Mg18O17(O2) in P-3m1 was studied in hybrid DFT (HSE06), where its energy of formation equals -2.70 eV per atom.

Within hybrid DFT (HSE06), Ca3Al2Si2Te2 in R-3m is found to have a net moment of 0.00 μB per atom.

Be2GeTe3 in R3m (temperature: 300) was studied in Boltzmann equation in r²SCAN+rVV10, where its mean lattice thermal conductivity at 300 K by the Boltzmann equation in r2SCAN equals 6.00 W/(m K), its mean width of the phonons, as a share of their frequency, in r2SCAN with dispersion forces at 300 K equals 0.8 % and its share of the lattice thermal conductivity that is tunnelling between modes at 300 K by the Boltzmann equation in r2SCAN equals 3.27 %.

KNb3O8 in Cmcm (gap: G0W0) was studied in the Bethe-Salpeter equation (on r²SCAN's bands, from G0W0's gap), where its calculated photon energy of the first bright exciton (counted from G0W0's gap) equals 4.26 eV.

Within DFT (r2SCAN), a (105)-oriented Ag2ZnSiTe4 surface in I-42m (remark: perhaps lowered by a distortion) is found to have a surface energy of 0.33 J/m².

Within r²SCAN+U, LiMo2O3(OH) in Cm is found to have a net moment of 0.00 μB per atom.

Experiment gives RuAl2 (Fddd) a density of 6.206 g/cm³ (X-ray). Within HSE06+D3, RuAl2 in P63/mmc is found to have a density of 5.61 g/cm³ and an energy above competing phases of 652 meV/atom.

Within DFT (r2SCAN), GdMgRuB6 in Pmma is found to have a shear modulus of 174 GPa and a Young's modulus of 406 GPa.

AgZnInTe3 in Cm was studied in r²SCAN+rVV10, where its lattice thermal conductivity along a at 300 K by the Boltzmann equation in r2SCAN equals 2.19 W/(m K), its lattice thermal conductivity along b at 300 K by the Boltzmann equation in r2SCAN equals 2.67 W/(m K), its lattice thermal conductivity along c at 300 K by the Boltzmann equation in r2SCAN equals 2.13 W/(m K), its free path beyond which half of the heat is carried at 300 K by the Boltzmann equation in r2SCAN equals 70.5 nm, its mean lattice thermal conductivity with one isotope of each element at 300 K by the Boltzmann equation in r2SCAN equals 2.36 W/(m K) and its share of the heat-carrying phonons' scattering that is by four-phonon collisions at 300 K by the Boltzmann equation in r2SCAN equals 29.0 %.

Within DFT (r2SCAN), Nd3ON2 in P-3m1 is found to have a least plasma energy over polarisations of 3.00 eV, a ratio of the second-greatest to the greatest of the three principal plasma energies of 1, a share of sunlight that a flat surface absorbs of 46 %, a transmittance of daylight through a film 10 nm thick of 94 %, a plasmonic quality −ε1/ε2 at 633 nm of 0.83 and a reflectance at 633 nm of 37 %.

normal spinel Mg2SnO4 was studied in DFT (r2SCAN), where its energy of formation equals -2.47 eV per atom.

Mg3TeO6 in R-3 was studied in DFT (r2SCAN), where its bulk modulus equals 137 GPa.

NaFeO2 in Pna21 was studied in PBEsol+U, of the electrons alone, at long wavelengths, where its birefringence equals 0.080 and its refractive index equals 2.073.

CaZn2Ga2Ge2 in P-3m1 was studied in DFT (PBEsol), where its energy of formation equals -0.23 eV per atom.

CdZnSb4 in P212121 (temperature: 600, bands: hse06, carriers: electrons, doping: 19) was studied in AMSET without the carriers' screening of phonons (r²SCAN's bands fitted to HSE06's, with spin-orbit coupling), where its rate at which polar phonons scatter electrons in the pure crystal at 600 K equals 20.5 per ps and its Seebeck coefficient with 10¹⁹ electrons per cm³ at 600 K by AMSET equals -338 μV/K.

In the lab, Ba2NiTeO6 (12-layer polytype, R-3m) shows a bulk modulus of 102 GPa (powder, synchrotron XRD in diamond anvil cell). Within r²SCAN+U, Ba2NiTeO6 in Fm-3m is found to have a bulk modulus of 135 GPa.

CsCl-type CuBe (spin-orbit: if heavy) was studied in r²SCAN with the coupling to phonons, where its Sommerfeld coefficient γ in r2SCAN, with any correction for spin-orbit coupling equals 1.46 mJ/(mol K²).

Within r²SCAN+U, MgNiMnF6 in P21/c is found to have a net moment of 0.00 μB per atom.

The (0001) surface of LiRuAlH6 in R3 was studied in DFT (r2SCAN), where its surface energy equals 0.11 J/m².

NiPtRh2O6 in R3 (temperature: 300) was studied in Boltzmann equation in r²SCAN+U (remark: without scattering by spins), where its mean lattice thermal conductivity in r2SCAN+U at 300 K equals 37.1 W/(m K), its lattice thermal conductivity in its worst direction at 300 K by the Boltzmann equation in r2SCAN+U equals 36.12 W/(m K) and its ratio of the best direction's lattice thermal conductivity to the worst's at 300 K by the Boltzmann equation in r2SCAN+U equals 1.04.

Ni5Al6O14 in P2/m was studied in DFT (r2SCAN), where its calculated band gap equals 2.25 eV.

Within r²SCAN+U, NiPtCr2O6 in R3 is found to have a volume of 10.1 Å³ per atom.

Within DFT (r2SCAN), UNbO5 in P21/c is found to have a volume of 15.9 Å³ per atom.

When AgInS2 (tetragonal chalcopyrite, I-42d) is measured, the band gap is 1.87 eV. Within DFT (r2SCAN), AgInS2 in P3m1 is found to have a calculated least direct gap of 1.47 eV.

Cs2Hg2ZnSiSe6 in C2/c was studied in DFT (r2SCAN), where its bulk modulus equals 26 GPa.

Ga2BP3N8 in R3 was studied in hybrid DFT (HSE06), where its calculated least direct gap equals 5.20 eV.

Ga7Hf16N16Cl16 in P-3 was studied in r²SCAN+rVV10, where its energy of formation equals -1.84 eV per atom.

Within r²SCAN0, Rb2HfO3 in Cmc21 is found to have a calculated band gap of 5.41 eV.

ZnSb2 in P41212 (temperature: 900, bands: hse06, carriers: electrons, doping: 19) was studied in perturbation theory (r²SCAN), where its electronic permittivity, as AMSET was given it equals 12.9.

TaMo3 in P4/mmm was studied in DFT (r2SCAN), where its shear modulus equals 113 GPa and its Young's modulus equals 297 GPa.

Within DFT (r2SCAN), K4PbGe3 in P-4b2 is found to have a net moment of 0.00 μB per atom.

Tl2CuZnScTe4 in R3m (temperature: 300) was studied in Boltzmann equation in r²SCAN, where its mean lattice thermal conductivity at 300 K by the Boltzmann equation in r2SCAN equals 0.77 W/(m K), its lattice thermal conductivity in its worst direction at 300 K by the Boltzmann equation in r2SCAN equals 0.35 W/(m K), its ratio of the best direction's lattice thermal conductivity to the worst's at 300 K by the Boltzmann equation in r2SCAN equals 2.82, its mean width of the phonons, as a share of their frequency, at 300 K by the Boltzmann equation in r2SCAN equals 4.70 % and its share of the lattice thermal conductivity that is tunnelling between modes at 300 K by the Boltzmann equation in r2SCAN equals 14.63 %.